* Y6Mg3Zn in P21/m: r2SCAN unscreened plasma frequency 1.45 eV, RMS Fermi velocity 1.59 ×10⁵ m/s, electrical resistivity times electron MFP 40.2 ×10⁻¹⁶ Ω m², smallest principal plasma frequency 1.23 eV, ħω_p (max) 1.74 eV, product of bulk resistivity and mean free path (ρ_0λ) along the optimal axis 28.9 ×10⁻¹⁶ Ω m²
* zinc(II) sulfide in P3m1, #156: GW (G₀W₀@r2SCAN) computed band-gap energy 3.7 eV; vs experiment: ZnS (zincblende, F-43m): band gap = 3.85 eV (19 K, measured value quoted from literature)
* RbSmCdSe3 in Cmcm, #63: r2SCAN+rVV10 E_form -1.6 eV atom⁻¹
* Na4ThS4 in C2/m, #12: r2SCAN+rVV10 shifted to the HSE06 gap direct absorption onset at α = 1 μm⁻¹ 3.61 eV, computed absorption onset energy minus bandgap 0.13 eV, direct absorption onset at α = 10 μm⁻¹ 4.06 eV, α_direct at λ = 589 nm 0.00 per μm, ideal PCE at 0.5 μm absorber thickness (direct transitions only) 0.8 %